Crystal  Space group  Case  experiment  Theory  Remark  Result
IrLi₂Ni₃O₈  C2/m, monoclinic  -  -  r2SCAN+U  -  volume per atom 10 Å³ per atom
LaPtBr  P21/c  -  -  GGA-PBE  -  computed bandgap energy 0.0 eV
GeHfO₆Sr₂  Fm-3m, cubic  -  -  PET-MAD, harmonic (on a structure that the potential relaxed and DFT didn't)  -  wavenumber of the lowest-lying q = 0 optical phonon computed with an ML potential (negative for an unstable mode) -75 cm^-1; MLIP highest zone-center phonon frequency without the non-analytical correction 854 cm^-1; lowest cell-doubling zone-boundary phonon frequency (MLIP, imaginary modes shown as negative) -28 cm^-1; frequency of the most unstable phonon mode with a machine-learned interatomic potential (negative, or 0 if all modes are stable) -75 cm^-1; upper limit of the phonon spectrum predicted by an ML potential 859 cm^-1
CeOs3B2  P6/mmm  compare: mixture  -  PBE against the same mixture  -  PBE energy relative to the mixture of competing phases 28 meV per atom
Be₂Ni₃Y  P6/mmm, hexagonal  -  -  r2SCAN meta-GGA  -  volume per atom 12 Å³ per atom
ClCsI₂Sn  P4/mmm, tetragonal  -  -  HSE06 hybrid DFT  -  computed bandgap energy 0.7 eV
BaAg2PbS4  I222  -  -  HSE06 hybrid DFT  -  formation energy -0.7 eV per atom
ScNi2H6  P63/mcm  no spin  -  r2SCAN meta-GGA  -  volume per atom 7 Å³ per atom
GeMnTa  Pnma, orthorhombic  -  -  r2SCAN meta-GGA  -  rigidity modulus 102 GPa; Young's modulus 259 GPa
Fe2O(PO4)  I41md  -  Fe2O(PO4) (Pnma): ordered moment 4.22 μB (for Fe, the larger of two iron sites, at 12.1 K)  PBE0  -  maximum local magnetic moment 3.81 μB; μ_0M_s 0.00 T; energy of the lowest non-ferromagnetic order relative to the ferromagnetic state -51 meV per magnetic atom
AcCu₃Te₃  R-3, rhombohedral  -  -  r2SCAN meta-GGA  -  volume per atom 27 Å³ per atom
OZr₃  P6₃22, hexagonal  -  -  r2SCAN meta-GGA  -  density 6.70 g/cm³; energy relative to competing phases 7 meV per atom; cohesive energy of the solid 6.49 eV per atom; density of states at the Fermi level 0.69 per eV per atom
KSbF6  P42/mcm  -  -  HSE06 hybrid DFT  -  computed min. direct gap 7.72 eV
O₅Sn₂W  C2/m, monoclinic  -  -  r2SCAN meta-GGA  -  magnetic moment per atom 0.0 μB per atom
CsAgCl2  P3121  -  -  r2SCAN+rVV10  -  density 3.75 g/cm³; energy relative to competing phases 61 meV per atom; cohesive energy of the solid 3.10 eV per atom
K₂Nb₅O₉  P4/mmm, tetragonal  -  -  r2SCAN meta-GGA  -  magnetic moment per atom 0.0 μB per atom
ClGaO  Pnnm, orthorhombic  -  -  rev-vdW-DF2  -  volume per atom 19 Å³ per atom
Li2MnSe2  Ibam  -  -  the learned potential PET-OMATPES  -  ΔE_MLIP (lowest alternative structure found minus the crystal, each at its MLIP-relaxed geometry) -61 meV per atom
Cl₆Li₃Ti  C2/m, monoclinic  -  -  r2SCAN meta-GGA  -  volume per atom 20 Å³ per atom
HgNa₂Se₂  P3m1, trigonal  -  -  r2SCAN+rVV10  -  incompressibility 32 GPa
Cl₆RuTc  P-31m, trigonal  -  -  r2SCAN+rVV10  -  volume per atom 23 Å³ per atom
PaOF3  P3  -  -  HSE06 hybrid DFT  -  computed min. direct gap 5.19 eV
BBeIr  P6₃mc, hexagonal  -  -  r2SCAN meta-GGA  -  formation energy -0.3 eV per atom
AgFe₂KTe₄  P2, monoclinic  -  -  r2SCAN linear response, Monte Carlo  -  AFM transition temperature T_N from linear-response J_ij 392 K
CaCs₂O₇Ta₂  I4/mmm, tetragonal  -  -  HSE06 hybrid DFT  -  computed bandgap energy 3.6 eV
CoRh  P-6m2, hexagonal  -  -  r2SCAN meta-GGA  -  volume per atom 13 Å³ per atom
Cs₃NiO₆  P-1, triclinic  -  -  r2SCAN+U  the magnetic order is undecided  maximum local magnetic moment 0.81 μB; μ_0M_s 0.15 T; energy of the lowest non-ferromagnetic order relative to the ferromagnetic state 1 meV per magnetic atom
Mo₂PbS₆Sn  Pc, monoclinic  -  -  r2SCAN+rVV10  -  incompressibility 45 GPa
B₄DyNi₄  F-43m, cubic  no spin  -  GGA-PBE  -  volume per atom 10 Å³ per atom
MoTiV  Pnma, orthorhombic  -  -  r2SCAN meta-GGA  -  volume per atom 15 Å³ per atom
CaGa₄Ir₄  P4/mmm, tetragonal  -  -  r2SCAN meta-GGA  -  rigidity modulus 78 GPa; Young's modulus 201 GPa
glaserite-type K₃LuO₈V₂  -  -  -  r2SCAN meta-GGA  -  density 3.89 g/cm³; energy relative to competing phases -37 meV per atom; cohesive energy of the solid 5.58 eV per atom